Computed values

[HSEsol] Ba2ScTaO6 in P4/mmm, ordered, space group P4/mmm, 67% unlike pairs: computed bandgap energy = 4.30 eV; vs experimental value: Ba2ScTaO6 (Fm-3m): band gap 4.66 eV (powder, diffuse reflectance)
[HSEsol] GeSe in P6_3mc: computed bandgap energy = 1.26 eV; vs experimental value: GeSe (Pnma): band gap 1.0 eV (single crystal, optical absorption)
[HSE06@PBE] InB7N8 in Amm2, under 2 GPa: computed bandgap energy = 1.53 eV
[DFT (LDA)] KLaHf2O6 in Pmm2: computed bandgap energy = 3.46 eV
[mBJ] LiAlSe2 in R-3m: computed bandgap energy = 2.27 eV; vs experimental value: LiAlSe2 (Pna21): band gap 3.6 eV (powder, optical band gap)
[WC] FeCo2NiB2 in Fmm2: computed bandgap energy = 0.00 eV
[hybrid DFT (HSE06)] Ba2ZrTiO6 in Pmm2, at the lattice parameters of Pb2ZrTiO6: computed bandgap energy = 4.05 eV; vs experimental value: unstrained Ba2ZrTiO6 (alloy, Pm-3m): band gap 3.3 eV (diffuse reflectance)
[PBE0@PBE] Cd4P6ICl in C2, -0.8% biaxial strain in the (010) plane: computed bandgap energy = 2.55 eV
[PBE0@PBE] cubic BaSnO3 in Pm-3m, -0.5% uniaxial strain along [111]: computed bandgap energy = 3.34 eV; vs experimental value: unstrained BaSnO3 (perovskite, Pm-3m): band gap 3.1 eV
[DFT (PBEsol)] CoNi4Cu5 in P-6m2, -2.25% biaxial strain in the (0001) plane (remark: doubtful): computed bandgap energy = 0.00 eV
[DFT (LDA)] HfSeTe in P2/m, +1.2% uniaxial deformation along [100]: computed bandgap energy = 0.00 eV
[HSE06@PBE] SnO in Pbcm: computed bandgap energy = 2.41 eV; vs experimental value: SnO (P4/nmm): band gap 0.7 eV (indirect, optical absorption)
[hybrid DFT (HSE06)] ScHgInC2 in P-4m2: computed bandgap energy = 0.00 eV
[PBE+D3] ZnHgSeTe in Pmm2, -0.5% (100) biaxial strain: computed bandgap energy = 0.00 eV
[GW (G0W0 from PBE)] Ge2SbBiS5 in P3m1: computed bandgap energy = 0.65 eV
[LAK] NbMoRu6 in P4/mmm: computed bandgap energy = 0.00 eV